Calculated properties

Pb3HfTi2O9 (Cmmm), at 4 GPa | r2SCAN | mean atomic volume: 13 Å³/atom
Cu (Fm-3m) | rSCAN | mean atomic volume: 11 Å³/atom [measured: volume 11.79 Å³/atom (293 K, diffraction)]
WMoO6 (P4/mmm), at 5 GPa | MACE-MPA-0 (machine-learned potential) | mean atomic volume: 14 Å³/atom
Nb3AlC2 (P63/mmc) | PBEsol | mean atomic volume: 13 Å³/atom
Pt3TeSSe4 (Cm), at 2 GPa | r2SCAN+D3(BJ) | mean atomic volume: 20 Å³/atom
L12 TiCo3 (Pm-3m) | PBEsol | mean atomic volume: 11 Å³/atom [measured: volume 11.38 Å³/atom (diffraction)]
FeNi2 (Cmmm) | PET-OMat-S (machine-learned potential) | mean atomic volume: 11 Å³/atom
TaW2MoS8 (Pmm2) | PBE+D3(BJ) | mean atomic volume: 18 Å³/atom
lithium indium oxide (I41/amd), (001) biaxial strain, ε = +1.2% | PBEsol | mean atomic volume: 11 Å³/atom
yttrium nickelate (R-3c) | revPBE | mean atomic volume: 11 Å³/atom
Ca2ZnN2 (I4/mmm), +1.2% strain applied along the [110] axis | PBE | mean atomic volume: 16 Å³/atom [measured: unstrained Ca2ZnN2 (I4/mmm): volume 16.26 Å³/atom (diffraction)]
β-cristobalite SiO2 (I-42d), at 5 GPa | PET-OMat-S (machine-learned potential) | mean atomic volume: 13 Å³/atom [measured: SiO2 (P3221) at ambient pressure: volume 12.56 Å³/atom (diffraction)]
Fe14CoNi (Cmmm), (001) biaxial strain, ε = -1.5% | EAM (force field) | mean atomic volume: 11 Å³/atom
TaNb3N4 (R-3m) | MACE-MPA-0 (machine-learned potential) | mean atomic volume: 11 Å³/atom
HfMoSi (Pnma) | PET-OMat-S (machine-learned potential) | mean atomic volume: 17 Å³/atom
In2GaAlSe6 (R3), -1% strain applied along the [11-20] axis | PBE | mean atomic volume: 24 Å³/atom
Al4NPAs2 (R3m) | r2SCAN | mean atomic volume: 19 Å³/atom
WMoN2 (Pmm2) | PBEsol | mean atomic volume: 10 Å³/atom
cubic Laves phase CaIr2 | PET-OMat-S (machine-learned potential) | mean atomic volume: 18 Å³/atom
In3AlGa2Sb6 (P31m) | SCAN | mean atomic volume: 32 Å³/atom
tantalum phosphide (P-6m2) | WC | mean atomic volume: 16 Å³/atom
MgCd3O4 (Pm) | PBEsol | mean atomic volume: 15 Å³/atom
Hf3SnS8 (P-4m2) | rev-vdW-DF2 | mean atomic volume: 21 Å³/atom
MgCd2Te3 (Cmc21) | r2SCAN | mean atomic volume: 35 Å³/atom
SnSSe (C2/m), +1% uniaxial strain along [010] | PBE+D3(BJ) | mean atomic volume: 24 Å³/atom
Zr2TiSSe5 (Cm), at 4 GPa | PBE+D3(BJ) | mean atomic volume: 21 Å³/atom
HgZn4S3Se2 (Cm), (0001) biaxial strain, ε = -2% | PET-MAD-S 1.6 (machine-learned potential) | mean atomic volume: 21 Å³/atom
SnGeSi14 (P-42m) | PBEsol | mean atomic volume: 21 Å³/atom
PbSb2O6 (R-3m) | MACE-MPA-0 (machine-learned potential) | mean atomic volume: 14 Å³/atom [measured: PbSb2O6 (P-31m): volume 14.54 Å³/atom (diffraction)]
CoSe (P63/mmc) | PBEsol | mean atomic volume: 14 Å³/atom [measured: volume 15.12 Å³/atom (diffraction)]
Mo2S3Se (Cm) | GFN1-xTB (tight binding) (remark: doubtful: it relaxed to a cell whose proportions differ from the given one's by over 8%) | mean atomic volume: 18 Å³/atom
indium suboxide (Pn-3m) | PBEsol | mean atomic volume: 22 Å³/atom